LiAlTe2 (I-42d): theory against experiment

### Lattice constant a
| source | value | notes |
|---|---|---|
| measured | 6.351 Å | - |
| HSE06 | 6.368 Å | calculated |
| PBEsol | 6.341 Å | calculated |
| PBE | 6.418 Å | calculated |
| r²SCAN | 6.389 Å | calculated |

### Lattice constant c
| source | value | notes |
|---|---|---|
| measured | 11.64 Å | single crystal, single-crystal X-ray diffraction |
| measured | 11.691 Å | - |
| r²SCAN | 11.83 Å | calculated |
| PBE | 11.92 Å | calculated |
| HSE06 | 11.82 Å | calculated |
| PBEsol | 11.75 Å | calculated |